formula  symmetry  functional  V/N [Å3/atom]  experiment
RaBaI2F2  P4mm  r²SCAN  30.4  -
NaAlTe2  R-3m  r2SCAN+rVV10  26.7  -
Os2AlSi  Fm-3m  GGA-PBEsol  12.9  -
PtSbSe  R3  r²SCAN  21.7  -
CaIr2Si2  I4/mmm  r²SCAN  16.7  -
SrEr2Mg5  P4/mmm  r²SCAN  27.8  -
Cd2P3Cl  C2/c  HSE06  22.9  Cd2P3Cl (Cc): volume 22.13 Å³/atom (diffraction)
LaRh3Ga2  P6/mmm  r2SCAN+rVV10  17.3  -